First-principles data

Crystal & Symmetry & Case & Method & Remark & Result & expt. \\
\hline
monoclinic NiPdGe$_2$ & P2$_1$/m, monoclinic & - & DFT (PBE) & - & separation of the closest pair of atoms 2.359 angstrom & - \\
monoclinic ordered Zr$_{0.25}$Ti$_{0.75}$Si & Pm, monoclinic & - & DFT-LDA & - & DOS near E$_F$ (about ±0.4 eV) 0.383 states/eV per atom & - \\
rhombohedral LiH (lithium hydride) & R$\bar{3}$m, rhombohedral & under -2.4% of biaxial strain in the (111) plane & DFT (PBEsol) & - & length of lattice vector a 2.747 angstrom & - \\
monoclinic ordered Ga$_{0.75}$Al$_{0.25}$As(010) surface & Cm, monoclinic & 8.1 Å film & HSE06@PBE & - & EA 3.60 eV & - \\
TiZrS4 & P3m1 & neutral Ti vacancy, 24-atom cell & PBE+D3(BJ) & doubtful: the moment doesn't fit the electron count, so bands are partly filled on this k-mesh & net μ$_{spin}$ per cell 0.556 Bohr magnetons; maximum site-projected spin moment 0.072 Bohr magnetons & - \\
orthorhombic ordered WS$_{1.5}$Se$_{0.5}$ & Pmn2$_1$, orthorhombic & two-dimensional structure, 1 layer & r2SCAN+rVV10 & doubtful & EA 3.98 eV & - \\
trigonal Zn$_2$MgO$_3$ & P3m1, trigonal & Fe incorporated on the Zn sublattice (site 4 of 4), 25% Fe & DFT (PBEsol) & doubtful: the moment doesn't fit the electron count, so bands are partly filled on this k-mesh & net μ$_{spin}$ per cell 4.111 Bohr magnetons; maximum site-projected spin moment 3.594 Bohr magnetons & - \\
ZrGa2 & Cmmm & - & DFT (PBE) & - & length of lattice vector a 4.015 angstrom; b lattice parameter 12.98 angstrom; lattice parameter c 4.147 angstrom & a = 3.994, b = 12.894, c = 4.123 Å (diffraction, on the paper's own axes) \\
trigonal ordered Si$_{0.5}$Ge$_{0.5}$ & P3m1, trigonal & Sb incorporated on the Ge sublattice (site 3 of 8), 12.5% Sb & DFT-LDA & - & calculated HOMO-LUMO energy gap ΔE$_{HL}$ 0.000 eV & - \\
CdGeAs$_2$ (cadmium germanium diarsenide) & - & (110)-oriented film, about 8 Å thick (on the ordered crystal's own axes) & revPBE & - & EA 4.25 eV & - \\
Sn$_2$InAu & - & (110)-oriented film, about 7 Å thick (on the ordered crystal's own axes), with Pd for the outermost In & DFT (PBEsol) & - & nearest-neighbor distance averaged over all atoms 2.820 angstrom; height difference Δz between the highest and lowest atoms 4.917 angstrom; distance from a substituted site to the nearest host atom in the film 2.684 angstrom & - \\
half-Heusler yttrium platinum bismuth & - & neutral Y monovacancy, 24-atom cell, from the pure elements & DFT (PBE) & doubtful & formation energy E$_f$ 3.83 eV & - \\
HfZrO4 & P21/c & (001) surface, 10.8 Å film & PET-OMat-S (machine-learned potential) & - & specific surface energy 1.29 J m⁻² & - \\
rhombohedral Ga$_4$InAs$_4$Sb & R3m, rhombohedral & - & DFT (PBEsol) & - & lowest zone-center optical phonon frequency (negative if imaginary) 34.50 cm-1 & - \\
4H-gallium monoselenide & - & two-dimensional structure, 2 layers & PBE+D3(BJ) & - & cleaving energy 0.30 J m⁻² & - \\
rhombohedral ScCl$_3$ (scandium trichloride) & R$\bar{3}$, rhombohedral & two-dimensional structure, 2 layers & vdW-DF-C09 & - & conduction-band effective mass 2.35 mₑ & - \\
rhombohedral VCu$_3$Se$_3$S & R3m, rhombohedral & - & DFT (PBE) & doubtful & static ε$_r$ 8.3 & - \\
LaMnSi2 & Cmcm & (001) surface, 4.0 Å film & DFT (PBEsol) & - & nearest-neighbor distance averaged over all atoms 2.543 angstrom; extent of the slab's atomic coordinates along the surface normal 2.129 angstrom; separation of the closest pair of atoms 2.372 angstrom & - \\
orthorhombic Nb$_5$TaZr$_2$N$_5$ & Pmm2, orthorhombic & - & r2SCAN meta-GGA & - & DOS near E$_F$ (about ±0.4 eV) 0.550 states/eV per atom & - \\
monoclinic ordered Ba$_{0.5}$Ca$_{0.5}$Si$_2$ & P2/m, monoclinic & Rb incorporated on the Ba sublattice, 1 in 4 & DFT (PBE) & - & length of lattice vector a 5.308 angstrom; b lattice parameter 3.979 angstrom; lattice parameter c 6.837 angstrom; doped-site bond distance d$_{avg}$, averaged over the 6 nearest neighbours 3.281 angstrom; change in average atomic volume 0.885 % & - \\
orthorhombic AuBr (aurous bromide) & Fddd, orthorhombic & S incorporated on the Br sublattice, under +2% of biaxial strain in the (110) plane, 25% S & DFT (PBE) & - & length of lattice vector a 9.254 angstrom; b lattice parameter 10.14 angstrom; lattice parameter c 10.73 angstrom; doped-site bond distance d$_{avg}$, averaged over the 2 nearest neighbours 2.245 angstrom; change in average atomic volume -2.846 % & - \\
Pt2Mo-type Ni$_2$V(001) surface & - & 7.4 Å film & r2SCAN meta-GGA & - & workfunction 4.99 eV & - \\
monoclinic NiTe$_2$ (nickel ditelluride) & C2/m, monoclinic & Co incorporated on the Ni sublattice, under -0.75% of biaxial strain in the (10-10) plane, 1 in 8 & rev-vdW-DF2 & - & substitutional energy 0.00 eV & - \\
tetragonal Cu$_2$Ni(001) surface & I4/mmm, tetragonal & 5.3 Å film & DFT (PBE) & doubtful: it includes the strain energy of another functional's geometry & specific surface energy 1.48 J m⁻² & - \\
trigonal Si$_2$CGe & P3m1, trigonal & neutral interstitial Li, 32-atom cell & DFT (PBE) & - & DOS near E$_F$ (about ±0.4 eV) 0.200 states/eV per atom & - \\
rhombohedral SnCSi$_6$(11$\bar{2}$0) surface & R3m, rhombohedral & 7.5 Å film & r2SCAN+rVV10 & - & workfunction 4.61 eV & - \\
rhombohedral ordered Sn$_{0.25}$Si$_{0.25}$Ge$_{0.5}$ & R3m, rhombohedral & - & DFT (PBEsol) & - & length of lattice vector a 4.117 angstrom; lattice parameter c 40.49 angstrom & - \\
orthorhombic AlVScAs(100) surface & Pmn2$_1$, orthorhombic & 3.7 Å film & DFT (PBEsol) & - & nearest-neighbor distance averaged over all atoms 2.537 angstrom; extent of the slab's atomic coordinates along the surface normal 2.994 angstrom; separation of the closest pair of atoms 2.496 angstrom & - \\
monoclinic GaIn$_3$Se$_3$S & Pm, monoclinic & - & PBE+D3 & doubtful: it includes the strain energy of another functional's geometry & ΔH$_{mix}$ relative to In$_3$GaSe$_4$ (Pm) and In$_3$GaS$_4$ (Pm) -0.233 meV/atom & - \\
rhombohedral GeBi$_2$Te$_4$ & R$\bar{3}$m, rhombohedral & two-dimensional structure, 2 layers & r2SCAN+rVV10 & - & VBM depth below vacuum 5.14 eV & - \\
As2Te3 & C2/m & sheet, 4 layers & r2SCAN+D3(BJ) & - & hole conductivity effective mass (directional harmonic mean) 0.455 mₑ & - \\
trigonal ordered PtSe$_{1.5}$Te$_{0.5}$ & P3m1, trigonal & - & DFT-LDA & - & DOS near E$_F$ (about ±0.2 eV) 0.326 states/eV per atom & - \\